Simulation summary

Calculations on Hf2TiGeO8 (Cmmm) with PBEsol yield a hole mass (harmonic mean over directions) of 1.808 m_e, a shear modulus (Hill average) of 111.5 GPa, a Young's modulus (Hill average) of 287.7 GPa, a Poisson's ratio (Hill average) of 0.291 and a longitudinal speed of sound in a polycrystal of 7.082 km/s.

With MACE-MPA-0 (machine-learned potential), we obtain for RbInBiH (P3m1, trigonal) (constrained to the RbGaBiH lattice) a shear modulus (Hill average) of 11.54 GPa, a Young's modulus (Hill average) of 31.17 GPa, an elastic constant C11 of 60.47 GPa, an elastic constant C12 of 33.04 GPa, an elastic constant C13 of 28.62 GPa and an elastic constant C33 of 33.34 GPa.

With TASK, we obtain for Pb3HfMn2O9 (P-3m1, trigonal) a net magnetic moment of 0.00 μB per atom.

With PET-OMat-S (machine-learned potential), we obtain for tetragonal CsO2 (remark: without LO-TO splitting) a highest zone-center phonon frequency of 1158 cm⁻¹. As measured, CsO2 (I4/mmm) has a highest zone-centre phonon of 1134 cm⁻¹ (powder, 295 K, Raman).

Calculations on V2SiN2S2 (P-6m2) with PET-MAD-S 1.6 (machine-learned potential) yield a bulk modulus of 197 GPa.

Calculations on Cu4NiSi2S7 (C2, monoclinic) (at a pressure of 1.5 GPa) with PBEsol yield a net magnetic moment of 0.09 μB per atom.

Calculations on Al2B2P3As (P3m1, trigonal) with LDA yield a density of states within about 0.2 eV of the Fermi level of 0.086 states/eV per atom.

With HSE06, we obtain for CsScCdF6 (P312, trigonal) a calculated smallest direct gap of 7.318 eV.

With LDA, we obtain for ordered MnTe0.375Se0.625 (Cm, monoclinic) (constrained to the Zn8Te3Se5 lattice) a density of states within about 0.4 eV of the Fermi level of 1.011 states/eV per atom, a spin polarisation near the Fermi level of -10.87 % and a largest spin moment on one atom of 4.185 μB.

Calculations on Fe5CoNi4 (Cmmm, orthorhombic) with PBEsol (remark: doubtful) yield a spin polarisation near the Fermi level of -49.77 %.

Calculations on Ba2CaReO6 (I4/m) with PBEsol yield a calculated band gap of 0.00 eV.

Calculations on BeZn4Te5 (I-4, tetragonal) (constrained to the BeCd4Te5 lattice) with PBEsol yield a bulk modulus of 23 GPa.

With SOGGA11, we obtain for V7Ge (I4/mmm) (remark: doubtful: it includes the strain energy of another functional's geometry) a formation energy of -0.07 eV per atom.

Calculations on NbSn2S5Se (P3m1, trigonal) (ε_[11-20] = -0.75%, uniaxial) with TM yield a calculated band gap of 0.00 eV.

With PBEsol, we obtain for Fe4Pt3Pd2 (C2/m, monoclinic) a formation energy of -0.13 eV per atom.

With r2SCANh, we obtain for KLiZn3O4 (Cm) a calculated band gap of 3.03 eV.